Calculated properties

* ordered PbS0.25Se0.5Te0.25 [C2/m], +0.75% biaxial strain parallel to (001): HSE06 hybrid DFT calculated band gap E_g 0.84 eV
* RbB3S5 [P1], lattice parameters set to KB3S5 values: BLYP+D3(BJ) calculated band gap E_g 2.51 eV
* C28H30O2S2 [P-1], at 2 GPa: HSE06+D3 calculated band gap E_g 1.30 eV
* BaPb2Te3 [P-3m1], +0.5% biaxial strain parallel to (0001): HSE06 hybrid DFT calculated band gap E_g 1.78 eV
* powellite (CaMoO4): HISS calculated band gap E_g 5.58 eV; vs experiment: band gap = 4.76 eV (single crystal, optical absorption edge)
* CO2 [R-3c], at 1 GPa: DD-r²SCANH calculated band gap E_g 11.91 eV
* Ba2FePbS6 [P4/mmm]: BLYP calculated band gap E_g 0.00 eV
* CsBrCl2 [P63/mmc]: PBE0 calculated band gap E_g 4.69 eV
* Cu3NbS4 [P-43m], lattice parameters set to Cu3VS4 values: revTPSS calculated band gap E_g 1.66 eV
* CF5NS2 [P-1], at 4.5 GPa: sX-LDA calculated band gap E_g 4.09 eV
* TaSn3S8 [P-3m1], -1% biaxial strain parallel to (0001): HSE06+D3(BJ) calculated band gap E_g 0.00 eV
* VCr7 [I4/mmm]: DFT-LDA calculated band gap E_g 0.00 eV
* A15 Ta3Au [Pm-3n], under uniaxial strain of -2.4% in the [110] direction: DFT-LDA calculated band gap E_g 0.00 eV; vs experiment: unstrained Ta3Au (A15, Pm-3n): band gap = 0 eV (a metal, no gap)
* Fe3Co3Ni [I4mm]: r2SCAN meta-GGA calculated band gap E_g 0.00 eV
* TiRh2Al5 [Cm], under uniaxial strain of -0.8% in the [001] direction: HSE03+SOC calculated band gap E_g 0.00 eV
* MnCoFe2 [P4/mmm], +1.5% uniaxial strain along [001]: rSCAN calculated band gap E_g 0.00 eV